Simulation summary

HSE06 run on yttrium aluminum carbide (YAl3C3) (P63/mmc), on the lattice of ScAl3C3 finished: calculated band gap Eg = 0.46 eV
r2SCAN run on PtSn2S3Se3 (P3m1) finished: average electron effective mass = 0.41 m0
LDA run on YSc3Al4Sn4 intermetallic (Cm) finished: density of states N(E) averaged over approximately EF ± 0.4 eV = 0.435 states/eV per atom
SCAN run on SrCaCu2 (Amm2) finished: density of states N(E) averaged over approximately EF ± 0.2 eV = 0.537 states/eV per atom, average vF = 5.289 10⁵ m/s
r2SCAN run on lanthanum copper silicide (LaCuSi2) (R-3m) finished: e-ph resistivity at room temperature (I ∥ ab) = 28.57 uOhm cm, c-axis resistivity due to electron-phonon scattering at room temperature = 55.85 uOhm cm, electron-phonon interaction constant lambda = 0.474, conduction-electron mean free path at room temperature = 7.289 nm
HSE06 run on scheelite-type PWO (I41/a), started as I41/a finished: calculated direct band gap = 4.553 eV [experimental value: band gap = 4.7 eV (thermoluminescence and photocurrent)]
r2SCAN run on CsH2N (Cm), +1% biaxial strain in the (100) plane finished: lattice parameter a = 7.288 angstrom, unit-cell edge length b = 5.059 angstrom, lattice parameter c = 4.284 angstrom, density = 3.265 g/cc, average nearest-neighbor distance = 1.513 angstrom, minimum first-shell distance around Cs = 2.977 angstrom [experimental value: unstrained CsH2N (tetragonal, P4/nmm): density = 3.7 g/cm³ (298 K)]
HSE06 run on Li5NBr2 (Immm) finished: maximum first-shell bond length around bromine = 2.755 angstrom